First-principles data

Within SCAN, δ-WN [P-6m2] is found to have a mean density of states in a window of roughly ±0.2 eV centred on EF of 0.477 states/eV per atom and a Fermi-surface average of vF of 7.586 10⁵ m/s.

Within SCAN, the Sc-Au-Cu-Pd compound Sc4Au6CuPd [I4mm, No. 107] is found to have a mean density of states in a window of roughly ±0.4 eV centred on EF of 0.366 states/eV per atom.

Within PET-OMat-S (machine-learned potential), vanadium cobalt telluride (VCo3Te4) [P-43m, No. 215] is found to have an E_f of -0.06 eV/atom.

the Fe-Ni-Al compound FeNi3Al4 [P4/mmm, No. 123] (-2.4% equibiaxial strain in (100)) was studied in HSE, where its lowest zone-center optical phonon frequency (negative if imaginary) equals 127.5 cm⁻¹.

Within r²SCAN, Tl2ZnSiTe4 [I-42m, No. 121] is found to have a harmonic mean of the directional hole effective masses of 0.575 m_0.

When MnCo2Si (Fm-3m) is measured, the ordered moment is 3.57 μB (Heusler, for Mn). Within r²SCAN+SOC, Heusler MnCo2Si [Fm-3m] is found to have a mean density of states in a window of roughly ±0.2 eV centred on EF of 0.279 states/eV per atom, a maximum site-projected spin moment of 3.167 μ_B and a magnitude of the largest atomic orbital magnetic moment of 0.020 μ_B.

GaIn4P2As3 [Imm2, No. 44] was studied in PET-MAD-S 1.6 (machine-learned potential), where its bulk elastic modulus equals 61 GPa.

Within HSE06+D3(BJ), P2Te2S [R-3m, No. 166] (remark: doubtful) is found to have an effective mass of electrons of 0.10 m_0.

Within optB86b-vdW, TaNb3AsBi3 [Pmm2, No. 25] (-2.4% uniaxial strain parallel to [010]) is found to have a mean density of states in a window of roughly ±0.2 eV centred on EF of 0.305 states/eV per atom.

Within MACE-MPA-0 (machine-learned potential), L12 Fe3Pt (+1.2% equibiaxial strain in (110)) is found to have a strain-induced change in total energy of 3.191 meV/atom and a ⟨σ∥⟩ (tension positive) of 3.249 GPa.

Within MS-B86bl, barium manganese hydride (Ba2MnH7) [Cm, No. 8] (at the lattice parameters of Ba2ReH7) is found to have a calculated minimum direct energy gap of 1.521 eV.

the Sr-La-Ru compound SrLaRu [Cmcm, No. 63] was studied in GGA-PBEsol, where its V/N equals 30.5 Å³ per atom.

Within GGA-PBEsol, the Ti-Fe-Co-Al compound Ti2FeCoAl8 [I4/mmm, No. 139] (remark: without LO-TO splitting) is found to have a highest Γ-point phonon frequency of 416 cm⁻¹.

NiAs-type AuSn was studied in LDA, where its lowest zone-center optical phonon frequency (negative if imaginary) equals 54.30 cm⁻¹.

CrTiSi2C4 [P3m1] was studied in BLYP, where its V/N equals 11.7 Å³ per atom.

rubidium potassium palladium bromide (RbKPdBr4) [Pmmm, No. 47] (pressure: 3 GPa) was studied in HSE, where its a equals 4.182 Å, its b lattice parameter equals 7.130 Å, its cell parameter along the c axis equals 7.285 Å, its density ρ equals 4.209 g cm⁻³, its ⟨dNN⟩ equals 2.681 Å and its shortest K–X distance (X in the first shell) equals 3.260 Å.

Within r²SCAN, indium gallium antimonide (In5GaSb6) [P-4m2, No. 115] is found to have an E_f of -0.22 eV/atom.

Within r²SCAN, the Ti-Pt-Cu compound TiPtCu4 [F-43m, No. 216] is found to have a total EPC strength λ of 0.115 and an electron mean free path (EMFP) at room temperature of 15.50 nm.

Within GGA-PBEsol, magnesium cyanamide [R-3m, No. 166] (remark: without LO-TO splitting) is found to have a highest Γ-point phonon frequency of 2145 cm⁻¹.

Within PET-OMAD-S (machine-learned potential), In4SbAs3 [Pm-3m] is found to have a bulk elastic modulus of 58 GPa.

Within HSE03, the Ir-Rh compound IrRh3 [P-6m2, No. 187] is found to have a mean density of states in a window of roughly ±0.2 eV centred on EF of 1.322 states/eV per atom and a Fermi-surface average of vF of 4.316 10⁵ m/s.

As measured, unstrained In (I4/mmm) has a band gap of 0 eV (a metal, no gap). In [I4/mmm] (+2% uniaxial strain along [001]) was studied in HSE, where its calculated E_gap equals 0.00 eV.

Within MACE-MPA-0 (machine-learned potential), the Ti-Ag-Au compound TiAgAu [I4mm, No. 107] (remark: without LO-TO splitting) is found to have a highest Γ-point phonon frequency of 213 cm⁻¹.

Within HSE, Pb2SeS [P4/mmm] (remark: doubtful: it includes the strain energy of another functional's geometry) is found to have an alloy formation enthalpy from the Fm-3m parent compounds PbSe and PbS of 13.51 meV/atom.

Within TM, Zr4CoPd [P4/mmm] is found to have a calculated E_gap of 0.00 eV.

calcium rhodium aluminum silicide (CaRhAl4Si2) [P4/mmm, No. 123] (at the lattice parameters of SrRhAl4Si2) was studied in LDA, where its calculated E_gap equals 0.00 eV.

strontium tin sulfide (SrSnS3) [Pnma, No. 62] was studied in vdW-DF2, where its E_f equals -1.19 eV/atom.

Within LDA, TiGa2Al [I4/mmm] is found to have a mean density of states in a window of roughly ±0.2 eV centred on EF of 0.416 states/eV per atom and a Fermi-surface average of vF of 4.792 10⁵ m/s.

cesium aluminum sulfide (CsAlS2) [Ama2, No. 40] was studied in MVS, where its calculated E_gap equals 4.42 eV.

Ge3Si2C [I-4m2, No. 119] was studied in HSE (remark: doubtful: it includes the strain energy of another functional's geometry), where its E_f equals 0.41 eV/atom.

Ni2AgCuIn2 [P3m1] (-2% biaxial strain in the (11-20) plane) was studied in SevenNet-l3i5 (machine-learned potential), where its V/N equals 15.4 Å³ per atom.

TiPdGe [Pnma] was studied in MS2 (remark: doubtful: it includes the strain energy of another functional's geometry), where its E_f equals -0.79 eV/atom.